1. NiAs-type TiS, +0.75% biaxial strain in the (0001) plane: LDA (remark: without LO-TO splitting) maximum zone-center phonon frequency (no LO-TO splitting) 371 cm-1
2. Ba2TiTaO6 (P4/mmm): MACE-MPA-0 (machine-learned potential) (remark: without LO-TO splitting) maximum zone-center phonon frequency (no LO-TO splitting) 485 cm-1
3. LaC6 (Pm-3m): PET-MAD-S 1.6 (machine-learned potential) (remark: without LO-TO splitting) maximum zone-center phonon frequency (no LO-TO splitting) 1833 cm-1
4. Ta2Nb3CN4 (P3m1): MACE-MPA-0 (machine-learned potential) (remark: without LO-TO splitting) maximum zone-center phonon frequency (no LO-TO splitting) 556 cm-1
5. HfVN2 (P4/mmm): SevenNet-0 (machine-learned potential) (remark: not the ground state; without LO-TO splitting) maximum zone-center phonon frequency (no LO-TO splitting) 412 cm-1
6. Y2HfGeO7 (Cm): MACE-MPA-0 (machine-learned potential) (remark: without LO-TO splitting) maximum zone-center phonon frequency (no LO-TO splitting) 791 cm-1
7. zinc-blende ZnS, -3.6% biaxial strain in the (001) plane: r2SCAN (remark: without LO-TO splitting) maximum zone-center phonon frequency (no LO-TO splitting) 295 cm-1; vs expt.: unstrained ZnS (F-43m): highest zone-centre phonon = 277 cm⁻¹ (Raman scattering at room temperature)
8. TiNbCN (P4/mmm): r2SCAN (remark: without LO-TO splitting) maximum zone-center phonon frequency (no LO-TO splitting) 581 cm-1
9. NbRh3 (Pm-3m): PET-OMat-S (machine-learned potential) (remark: without LO-TO splitting) maximum zone-center phonon frequency (no LO-TO splitting) 205 cm-1
10. InGaSb2 (P3m1), -1% biaxial strain in the (10-10) plane: PBEsol (remark: without LO-TO splitting) maximum zone-center phonon frequency (no LO-TO splitting) 210 cm-1
11. ordered Nb0.5Ta0.5Co (P4/mmm): SevenNet-0 (machine-learned potential) (remark: without LO-TO splitting) maximum zone-center phonon frequency (no LO-TO splitting) 175 cm-1
12. TiTaNbSi3 (I4mm): SevenNet-l3i5 (machine-learned potential) (remark: without LO-TO splitting) maximum zone-center phonon frequency (no LO-TO splitting) 415 cm-1
13. TiCrO4 (Pmn21): CHGNet 0.3.0 (machine-learned potential) (remark: without LO-TO splitting) maximum zone-center phonon frequency (no LO-TO splitting) 666 cm-1
14. BaAl2TiO6 (R32): SevenNet-0+D3(BJ) (machine-learned potential) (remark: without LO-TO splitting) maximum zone-center phonon frequency (no LO-TO splitting) 825 cm-1
15. Li2CrO2 (P-3m1): MACE-MPA-0 (machine-learned potential) (remark: without LO-TO splitting) maximum zone-center phonon frequency (no LO-TO splitting) 570 cm-1
16. AlBN2, free-standing 2D crystal: PET-OMat-S (machine-learned potential) (remark: without LO-TO splitting) maximum zone-center phonon frequency (no LO-TO splitting) 1258 cm-1
17. Se5S (C2): MACE-MPA-0+D3(BJ) (machine-learned potential) (remark: doubtful: it relaxed to a cell whose proportions differ from the given one's by over 8%; without LO-TO splitting) maximum zone-center phonon frequency (no LO-TO splitting) 285 cm-1
18. fluorite-type AuAl2, +1.5% uniaxial strain along [001]: PBE (remark: without LO-TO splitting) maximum zone-center phonon frequency (no LO-TO splitting) 256 cm-1
19. CdCl2, free-standing 2D crystal, -0.8% biaxial strain in its plane: PBE (remark: without LO-TO splitting) maximum zone-center phonon frequency (no LO-TO splitting) 232 cm-1
20. Sn3STe2 (P-3m1), -1% uniaxial strain along [0001]: PBEsol (remark: without LO-TO splitting) maximum zone-center phonon frequency (no LO-TO splitting) 180 cm-1
21. ordered In0.625Ga0.375Se0.625S0.375 (Pm): SevenNet-0+D3(BJ) (machine-learned potential) (remark: without LO-TO splitting) maximum zone-center phonon frequency (no LO-TO splitting) 295 cm-1
22. Ga2AlSbAs2 (I-4m2): PET-OMAD-S (machine-learned potential) (remark: without LO-TO splitting) maximum zone-center phonon frequency (no LO-TO splitting) 350 cm-1
23. ScInAlN3 (P3m1): MACE-MPA-0 (machine-learned potential) (remark: without LO-TO splitting) maximum zone-center phonon frequency (no LO-TO splitting) 615 cm-1
24. SrZrO3 (R3m): PBEsol (remark: without LO-TO splitting) maximum zone-center phonon frequency (no LO-TO splitting) 574 cm-1
25. Al2Mo (P-3m1): PBEsol (remark: without LO-TO splitting) maximum zone-center phonon frequency (no LO-TO splitting) 407 cm-1
26. ordered Ta0.5Nb0.5O2 (Pmmm): SevenNet-0 (machine-learned potential) (remark: without LO-TO splitting) maximum zone-center phonon frequency (no LO-TO splitting) 608 cm-1
27. SbI3, sheet: PBE (remark: without LO-TO splitting) maximum zone-center phonon frequency (no LO-TO splitting) 171 cm-1
28. CuZnS2 (P3m1), +3% biaxial strain in the (0001) plane: PBEsol (remark: without LO-TO splitting) maximum zone-center phonon frequency (no LO-TO splitting) 319 cm-1
29. LuNbO4 (P21): PBEsol (remark: without LO-TO splitting) maximum zone-center phonon frequency (no LO-TO splitting) 762 cm-1
30. ordered W0.5Mo0.5N (P-3m1): PET-OMat-S (machine-learned potential) (remark: without LO-TO splitting) maximum zone-center phonon frequency (no LO-TO splitting) 571 cm-1
31. BaPbSn2O6 (P4/mmm): MACE-MPA-0 (machine-learned potential) (remark: without LO-TO splitting) maximum zone-center phonon frequency (no LO-TO splitting) 664 cm-1
32. BaSr2MgSn2O8 (P-3m1): r2SCAN (remark: without LO-TO splitting) maximum zone-center phonon frequency (no LO-TO splitting) 786 cm-1